{"formula": "Au1 Ga1 Li1", "sg": "F4̄3m, no. 216", "case": "(110) surface, 6.4 Å thick layer", "xc": "DFT-r2SCAN", "E_vac − EF [eV]": 3.61}
{"formula": "Br3 Cd1 Cl3 Cs2 Zn1", "sg": "P3m1, no. 156", "xc": "DFT-PBEsol", "theoretical VBM–CBM gap [eV]": 3.18}
{"formula": "Pb1 S1 Se1 Sn1", "sg": "R3m, no. 160", "case": "(112̄0) surface, 10.5 Å thick layer", "xc": "rVV10", "CBM depth below vacuum [eV]": 4.04}
{"formula": "Hf1 Se4 Zr1", "case": "freestanding sheet", "xc": "DFT-PBEsol", "ionisation energy [eV]": 5.49}
{"formula": "Nb2O5", "sg": "Pmmn", "xc": "DFT-PBEsol", "V/N [Å3/atom]": 13.9, "observed": "Nb2O5 (C2/c): volume = 11.91 Å³/atom (diffraction)"}
{"formula": "Bi1 Mg3 Sb1", "sg": "P3m1, no. 156", "case": "neutral Bi self-interstitial, (0001)-oriented, in-plane biaxial strain of -0.8%, supercell size 45 atoms", "xc": "DFT-PBE", "theoretical energy gap between occupied and unoccupied states [eV]": 0.000}
{"formula": "β-Li2SO4", "sg": "P21/c", "xc": "SevenNet-0 (machine-learned potential)", "V/N [Å3/atom]": 12.3, "observed": "volume = 11.70 Å³/atom (diffraction)"}
{"formula": "Bi1 Na1 O6 Ti2", "sg": "C2/m, no. 12", "case": "F dopant on an O site (3-fold site), site fraction 1/18", "xc": "revPBE", "total spin magnetic moment of the cell [Bohr magnetons]": 1, "largest single-site spin moment (m_max) [Bohr magnetons]": 0.112}